DFT results

HfVSe2Te2 in Cm by rVV10 (remark: doubtful) => density of electronic states g(E) within roughly 0.2 eV on either side of the Fermi level 0.499 states/eV per atom
Lu2ZnNi2 in Immm, -1.5% uniaxial strain along [100] by DFT-r2SCAN => unit-cell edge length a 4.067 Å, b 5.297 Å, unit-cell parameter c 7.915 Å, crystallographic density Dx 10.38 g cm⁻³, mean distance to the closest neighbouring atom 2.568 Å, shortest Lu–neighbor distance in the first coordination shell 2.758 Å
Au2GeO3 in P21/m by DFT (LDA) (remark: doubtful: it includes the strain energy of another functional's geometry) => formation energy per atom -0.78 eV per atom
PtAlO4 in Cmmm by OFR2 (remark: doubtful: it includes the strain energy of another functional's geometry) => energy difference ΔE with respect to the I41md ordered configuration 16.28 meV/atom
Y3Pd2Mg4 in C2/m by DFT-r2SCAN => formation energy per atom -0.45 eV per atom
TiPt3Se6Te2 in P3m1 by PET-OMat-S (machine-learned potential) (remark: doubtful: it includes the strain energy of another functional's geometry) => formation energy per atom -0.54 eV per atom
W5CoRu5Pt in Imm2 by DFT-r2SCAN => cell volume per atom 14.3 A^3/atom
CsGa6 in Pm-3m by DFT-r2SCAN => cell volume per atom 30.9 A^3/atom
Au7AgPdSn3 in Imm2 by PET-OMat-S (machine-learned potential) => cell volume per atom 19.2 A^3/atom
Hf2TaVCr8 in P-4m2 by MS-B86bl => theoretical bandgap energy 0.00 eV
ScIr2In in Fm-3m by SCAN => formation energy per atom -0.71 eV per atom
CuAu5In2 in Pmm2 by MACE-MPA-0 (machine-learned potential) => cell volume per atom 18.3 A^3/atom
Na2InBiCl6 in R3 by DFT-PBEsol => cell volume per atom 28.5 A^3/atom
Ru3Al2Si in Cmmm by MACE-MPA-0 (machine-learned potential) => lowest Γ-point phonon frequency excluding acoustic modes (imaginary reported as negative) 119.6 cm-1
Fe3PtPdNi7 in Pmmm, sheared by +1.8% between the [010] and [001] axes by DFT-r2SCAN => net spin moment 1.29 Bohr magnetons per atom
Cd3HgSeTe3 in P3m1 by PBEsol+D3(BJ) (remark: doubtful: it includes the strain energy of another functional's geometry) => formation energy per atom -0.23 eV per atom
Zr2Ti2CN3 in R3m, uniaxial [0001] strain of +1.2% by CHGNet 0.3.0 (machine-learned potential) => cell volume per atom 11.2 A^3/atom
Sr2AgAuBi2 in P-4m2, uniaxial [100] strain of +2% by DFT-PBEsol => cell volume per atom 29.6 A^3/atom
Hf5ZrSe3 in R3, in the Hf5ZrS3 lattice by DFT-r2SCAN => bulk modulus B0 167 GPa
BaIr in Cmcm by OFR2 => cell volume per atom 30.0 A^3/atom
Ag2O in R-3m, biaxial ε∥ = +2.4%, (0001) plane by DFT-r2SCAN => cell volume per atom 14.6 A^3/atom [measured: unstrained Ag2O (Pn-3m): volume = 17.98 Å³/atom (diffraction)]
Hg6S4SeTe in P3m1, uniaxial [11-20] strain of -3% by DFT-r2SCAN => unit-cell edge length a 4.319 Å, unit-cell parameter c 21.30 Å, crystallographic density Dx 7.605 g cm⁻³, mean distance to the closest neighbouring atom 2.592 Å, shortest Se–neighbor distance in the first coordination shell 2.657 Å, first-shell Se bond distance (max.) 2.682 Å
Ti3FeTe6 in R-3 by r2SCAN+rVV10 => theoretical bandgap energy 0.00 eV
YGa2 in I41/amd by DFT-PBEsol => cell volume per atom 20.3 A^3/atom [measured: YGa2 (P6/mmm): volume = 21.10 Å³/atom (diffraction)]